Simulation summary

Task: estimate the mBJ result for rock salt rubidium fluoride (space group Fm3̄m, no. 225) (on the r2SCAN structure).
Answer: computed Eg 9.31 eV
Measurements on RbF (Fm-3m) find a band gap of 10.4 eV.

Task: estimate the revPBE result for brucite Mg(OH)2 (space group P-3m1) (remark: the highest polar mode's).
Answer: frequency of the q = 0 transverse optical mode 3793 1/cm

Task: estimate the LAK result for bixbyite scandium oxide.
Answer: formation enthalpy -3.86 eV/atom
As measured, Sc2O3 (Ia-3) has a formation enthalpy of -1909 kJ/mol (cubic).

Q: What does rVV10 give for perovskite potassium magnesium fluoride (remark: the highest polar mode's)?
A: The frequency of the q = 0 transverse optical mode is 467 1/cm.

Q: What does G0W0 from PBE give for cubic spinel cadmium indate (on the r2SCAN structure)?
A: The computed Eg is 2.41 eV.

Task: estimate the HSE06 result for cubic perovskite potassium cobalt fluoride (remark: the highest polar mode's).
Answer: frequency of the q = 0 transverse optical mode 220 1/cm

Q: What does PBE0 give for Tl₆SI₄ (space group P4/mnc, no. 128)?
A: The formation enthalpy is -0.67 eV/atom.
Experimentally, it has a formation enthalpy of -595.1 kJ/mol (298 K, EMF).

Task: estimate the r2SCAN result for LaRh (space group Cmcm).
Answer: formation enthalpy -0.77 eV/atom
As measured, LaRh (Cmcm) has a formation enthalpy of -113 kJ/mol (298 K, high temperature calorimetry).

Q: What does DD-RSH-CAM give for magnesium aluminate spinel (on the r2SCAN structure)?
A: The computed minimum direct energy gap is 9.32 eV.

Q: What does PBE0 give for cubic Laves phase YFe₂?
A: The formation enthalpy is 0.11 eV/atom.

Task: estimate the r2SCAN0, Reuss's bound, as under hydrostatic pressure result for alpha-bismuth triborate.
Answer: bulk modulus B0 32 GPa
When it is measured, the bulk modulus is 38 GPa (high-pressure powder XRD).

Task: estimate the vdW-DF-cx result for beryllium carbide (space group Fm3̄m, no. 225).
Answer: formation enthalpy -0.29 eV/atom
In the lab, it shows a formation enthalpy of -117 kJ/mol (at 298 K, by solution calorimetry).

Q: What does SCAN give for NaYTe₄O₁₀ (space group P4₂/nbc, no. 133)?
A: The atomic volume is 16.8 Å³ per atom.
When it is measured, the volume is 16.82 Å³/atom (298 K, diffraction).

Q: What does PBEsol give for zinc blende gallium arsenide?
A: The longitudinal sound speed is 4.89 km s⁻¹, the transverse sound velocity is 2.85 km s⁻¹ and the Debye temperature TD is 331 K.
In experiments on GaAs (F-43m), the longitudinal speed of sound is 5.15 km/s (acoustic velocity for backward Brillouin scattering), the transverse speed of sound is 3.35 km/s (300 K) and the Debye temperature is 362 K (273.2 K, calorimetric).

Task: estimate the rVV10 result for body-centered cubic vanadium.
Answer: atomic volume 13.6 Å³ per atom
Experimentally, it has a volume of 13.86 Å³/atom (diffraction).

Task: estimate the revPBE+D3 result for A15 V₃Ge.
Answer: magnetic moment 0.00 Bohr magnetons per atom

Q: What does HSE06, corrected for spin-orbit coupling give for CTGS (CTGS)?
A: The formation enthalpy is -2.77 eV/atom.

Q: What does LAK give for bismuth selenoiodide (space group Pnma, no. 62)?
A: The atomic volume is 37.2 Å³ per atom.
Experiment gives it a volume of 32.34 Å³/atom (293 K, diffraction).

Q: What does PBE give for tetragonal spinel lithium zinc niobate (space group P4₃22, no. 95) (remark: of the electrons alone, at long wavelengths)?
A: The optical index n is 2.13 and the Δn is 0.0573.

Q: What does PBE0 give for A15 Mo₃Ga?
A: The atomic volume is 14.8 Å³ per atom.
Experiment gives it a volume of 15.06 Å³/atom (40 K, diffraction).

Task: estimate the HSE06+D3 result for CuMnO2 (space group C2/m).
Answer: unit-cell parameter a 5.559 Å, b 2.855 Å, lattice parameter c 5.854 Å and unit-cell angle β 103.70 degrees
In experiments on CuMnO2 (C2/m), a = 5.592, b = 2.883, c = 5.892 Å (on the paper's own axes).

Task: estimate the PBE+D3 result for sphalerite zinc telluride.
Answer: frequency of the highest optical mode at Γ with LO–TO splitting 205 1/cm and longitudinal optical phonon frequency at the Γ point 205 1/cm
As measured, it has a zone-centre LO phonon of 205 cm⁻¹ (zincblende, 300 K).

Task: estimate the r2SCAN+rVV10 result for TlCr₅Se₈ (space group C2/m, no. 12).
Answer: cohesive energy (Ec) 3.87 eV/atom

Q: What does HSE06 give for Ga₂SnGeS₆ (space group Fdd2, no. 43) (on the r2SCAN+rVV10 structure)?
A: The computed minimum direct energy gap is 2.19 eV.

Q: What does optB86b-vdW give for FeV₂O₄ (space group Fd3̄m, no. 227)?
A: The single-crystal elastic constant C33 is 235 GPa, the single-crystal elastic constant C44 is 50.9 GPa and the single-crystal elastic constant C66 is 50.9 GPa.

Task: estimate the RPBE result for beryllonite (sodium beryllium phosphate) (remark: of the electrons alone, at long wavelengths).
Answer: optical index n 1.57 and Δn 0.00959
Measurements on NaBePO4 (P21/c) find a refractive index of 1.558 (beryllonite, at 589 nm, monoclinic mineral) and a size of the birefringence of 0.009 (beryllonite, single crystal, at 589 nm).

Task: estimate the vdW-DF-cx result for silver tungstate (space group Pnn2, no. 34).
Answer: atomic volume 13.3 Å³ per atom

Task: estimate the PBE+U result for cobalt triantimonide skutterudite.
Answer: single-crystal elastic constant C33 179 GPa, single-crystal elastic constant C44 49.0 GPa and single-crystal elastic constant C66 49.0 GPa

Task: estimate the revPBE+D3 result for 1T-titanium diselenide (space group P3̄m1, no. 164).
Answer: computed Eg 0.00 eV
In experiments on it, the band gap is 0.07 eV (1T, normal state (1x1x1), 300 K, earlier equilibrium experiments).

Q: What does r2SCAN+D3 give for marcasite-type chromium diantimonide (remark: D3 may have made this false)?
A: The longitudinal sound speed is 4.40 km s⁻¹, the transverse sound velocity is 2.62 km s⁻¹ and the Debye temperature TD is 302 K.
In experiments on it, the Debye temperature is 290 K (marcasite/loellingite type, 90 K, calorimetric, maximum of the temperature-dependent Debye temperature).

Q: What does optB88-vdW give for potassium metasilicate (space group P2₁/c, no. 14)?
A: The formation enthalpy is -2.54 eV/atom.
As measured, K2SiO3 (phase not stated) has a formation enthalpy of -1548.1 kJ/mol, or -2.6741 eV/atom (single crystal, 298.15 K, HF solution calorimetry).

Task: estimate the r2SCAN result for zinc blende beryllium telluride.
Answer: unit-cell parameter a 5.667 Å
Experimentally, it has a = 5.626 Å (sphalerite, 298 K).